PBEsol predicts that tetragonal HgCdS2 (#129) ((2,2) superlattice) has a calculated band gap Eg of 0.0 eV.

PBEsol predicts that trigonal Ni3Cu3MoTa (#156) ((2,2) superlattice) has a DOS within ~0.4 eV of EF of 0.984 states/eV per atom.

r2SCAN+D3(BJ) predicts that an ultrathin sheet of MgCaSbI (bilayer, 0° twist, I atop Sb) has a valence band maximum below the vacuum level of 5.4 eV.

HSE06 gives tetragonal Zn4RhCoMn2 (#123) ((2,2) superlattice) (remark: doubtful: it includes the strain energy of another functional's geometry) a formation energy of -0.2 eV atom⁻¹.

LDA predicts that tetragonal In2Rh (#123) (remark: doubtful: it includes the strain energy of another functional's geometry) has a formation energy of -0.3 eV atom⁻¹.

PBEsol predicts that rhombohedral La2SrBaN2O2 (#160) ((2,2) superlattice) has a formation energy of -2.0 eV atom⁻¹.

PET-OMat-S (machine-learned potential) predicts that Fe3Si (Pm-3n) has an average volume per atom of 11 Å^3/atom. When Fe3Si (Fm-3m) is measured, the volume is 11.34 Å³/atom (diffraction).

PBEsol gives rhombohedral Mo3Cr3Ge2 (#148) ((2,2) superlattice) a DOS within ~0.4 eV of EF of 0.670 states/eV per atom, a shear modulus (VRH average) of 130.4 GPa, a polycrystalline Young's modulus (Hill) of 333.5 GPa, a ν_VRH of 0.279, a polycrystalline longitudinal elastic wave velocity vl of 6.798 km s⁻¹ and a S-wave velocity of the polycrystalline material of 3.763 km s⁻¹.

WC gives monoclinic BiCaSbO4 (#8) ((1,1) superlattice) a median optical transition energy of 6.100 eV.

PBEsol predicts that tetragonal Sn4Cu2ZrHf (#99) has a formation energy of -0.3 eV atom⁻¹.

LDA predicts that CdZn5Se3S3 (R3) (2 + 2 superlattice) has a directionally averaged hole effective mass (harmonic mean) of 0.318 m0.

PBEsol predicts that orthorhombic Ti6GeSb (#38) ((1,1) superlattice) has an average volume per atom of 16 Å^3/atom.

HSE06 gives rhombohedral TmCsO2 (#166) a calculated band gap Eg of 0.0 eV.

revTPSS gives tetragonal SnPtSrSiGe (#99) ((1,1) superlattice) a DOS within ~0.4 eV of EF of 0.300 states/eV per atom.

SevenNet-l3i5 (machine-learned potential) predicts that rhombohedral ZnMgC (#166) ((2,2) superlattice) has a formation energy of 0.3 eV atom⁻¹.

PBEsol predicts that Ta4Pt4SiGe3 (Pm) has a DOS within ~0.4 eV of EF of 0.515 states/eV per atom.